Computed values

| Formula | Space group | System | Method | Remark | Result | lab value |
|---|---|---|---|---|---|---|
| Cl6CrV | - | sheet | r2SCAN meta-GGA | doubtful: differences from other cells or methods may come from unequal k-meshes, smearings or other settings | theoretical band gap 0.80 eV | - |
| MoCo3 | P-6m2 | - | DFT (PBE) | - | formation energy 0.18 eV/atom | MoCo3 (P63/mmc): formation enthalpy -21.2 kJ/mol (298 K, solid-electrolyte emf data) |
| MnNbP2 | #164 | - | MACE-MPA-0 (machine-learned potential) | without LO-TO splitting | highest zone-center phonon frequency 324 cm-1 | - |
| ordered AlP0.8As0.2 | #44 | - | DFT (PBEsol) | doubtful | static dielectric constant 10.7 | - |
| N5Sc4Y | #87 | - | PET-MAD-S 1.6 (machine-learned potential) | - | elastic constant C44 153.4 GPa; Poisson's ratio (Hill average) 0.171; longitudinal speed of sound in a polycrystal 9.014 km/s; transverse speed of sound in a polycrystal 5.678 km/s; elastic Debye temperature 813.0 K | - |
| iron (Fe) | #225 | - | DFT (PBEsol) | - | bulk modulus 297 GPa | Fe (body-centered cubic, Im-3m): bulk modulus 166.4 GPa (ultrasonic) |
| K3NaO8S2 | #164 | (10-10) biaxial strain, ε = +2.4% | PBE0@PBE | - | theoretical smallest direct gap 8.095 eV | - |
| tetragonal cesium lead iodide | - | at the lattice parameters of CsSnI3 | LAK | - | theoretical band gap 1.96 eV | - |